DFT results

formula	symmetry	case	functional	remark	result	experimental value
ordered Cd0.75Zn0.25O	P-43m, #215	-	vdW-DF3-opt1	-	min. optical phonon freq. at Γ (imag. as negative) 69.78 cm^-1	-
BaAl2O4	Ama2, #40	-1% biaxial strain in the (001) plane	rigid-ion Morse (force field)	-	V/N 14.4 A^3/atom	unstrained BaAl2O4 (P6322): volume 14.82 Å³/atom (diffraction)
WTa2Al	P42/mmc	-	DFT (LDA)	doubtful: it includes the strain energy of another functional's geometry	ΔHf -0.10 eV atom⁻¹	-
MoN2	P63/mmc, #194	-	DD-RSH-CAM	-	computed band-gap energy 1.41 eV	-
SrO2	Immm, #71	+1% uniaxial strain along [100]	DD-r²SCANH	-	computed minimum direct band gap 6.168 eV	-
BaMoF6	R-3m, #166	-	MACE-MPA-0 (machine-learned potential)	-	V/N 16.2 A^3/atom	-
LiCuO	I4/mmm, #139	-	DFT-HSE06	-	computed minimum direct band gap 2.993 eV	-
Pt5Au	P4/mmm, #123	-	EAM (force field)	without LO-TO splitting	highest phonon wavenumber at q = 0 (without LO–TO splitting) 147 cm^-1	-
SbRh3	Pm-3m, #221	-1.2% biaxial strain in the (001) plane	DFT-r2SCAN	-	ρ_calc 11.96 g/cc; avg. NN distance rNN 2.743 Å; shortest Sb nearest-neighbour distance 2.743 Å; maximum distance from Sb to its first-shell neighbors 2.776 Å; out-of-plane strain normal to (001) 1.160 %	-
MgTi2O4	Fd-3m	+2% uniaxial strain along [001]	GFN1-xTB (tight binding)	-	V/N 9.3 A^3/atom	-
CaLaIr	P3m1	-	vdW-DF-C09	-	V/N 30.3 A^3/atom	-
Sr2YScAg4Zn2	C222	-	r²SCAN+rVV10	-	V/N 24.1 A^3/atom	-
RbPtH2	Cmcm, #63	-	PBEsol+SOC	doubtful: the k-mesh, or the interpolation on it, may be too coarse	average DOS within approximately ±0.2 eV of the Fermi level 0.141 states/eV per atom	-
Cd2PbO4	C2/m	-	r²SCAN+rVV10	-	ΔHf -1.16 eV atom⁻¹	-
Sr2Bi2O7	Imma, #74	-0.5% biaxial strain in the (010) plane	DFT-HSE06	-	V/N 14.9 A^3/atom	-
Mg2Hf2Ti	I4/mmm, #139	-	DFT-r2SCAN	-	V/N 21.2 A^3/atom	-
HgO	P3221	-	PET-MAD-S 1.6+D3(BJ) (machine-learned potential)	-	direction-averaged lattice contribution to the thermal conductivity at room temperature 2.317 W m-1 K-1; lattice thermal conductivity perpendicular to the c axis at room temperature 2.096 W m-1 K-1; lattice thermal conductivity parallel to c (300 K) 2.760 W m-1 K-1; average κL at room temperature (isotopically pure) 2.329 W m-1 K-1	-
zinc-blende BeSe	F-43m	-	DFT-PBEsol	-	static dielectric constant ε0 7.8	-
SbB3O6	C2	-	DFT-PBEsol	-	VRH shear modulus G 34.12 GPa; E_Hill 83.65 GPa; Voigt-Reuss-Hill Poisson ratio ν_VRH 0.226; longitudinal wave velocity of the polycrystalline aggregate 5.082 km/s; vt (polycrystal) 3.025 km/s	-
ordered Zr3ZnAl0.5In1.5	I4mm, #107	-	DFT-r2SCAN	-	ρ_calc 7.161 g/cc; avg. NN distance rNN 2.975 Å; lattice constant a 4.386 Å; unit-cell parameter c 25.30 Å; mean distance d_avg of the 12 nearest atoms from the Zr site 3.064 Å	-
Ni3In2Ge	P6/mmm, #191	-	DFT-HSE06	-	V/N 16.0 A^3/atom	-
YCo2Ge2	I4/mmm, #139	-	MACE-MPA-0 (machine-learned potential)	without LO-TO splitting	highest phonon wavenumber at q = 0 (without LO–TO splitting) 273 cm^-1	-
W4Cu3	P6/mmm, #191	-	DFT-PBEsol	-	average DOS within approximately ±0.2 eV of the Fermi level 0.816 states/eV per atom; VRH shear modulus G 65.80 GPa; E_Hill 182.6 GPa; elastic tensor component C11 365.1 GPa; elastic tensor component C12 279.4 GPa; elastic tensor component C13 160.4 GPa	-
NbAl4	R-3m	-	MACE-MPA-0 (machine-learned potential)	without LO-TO splitting	highest phonon wavenumber at q = 0 (without LO–TO splitting) 306 cm^-1	-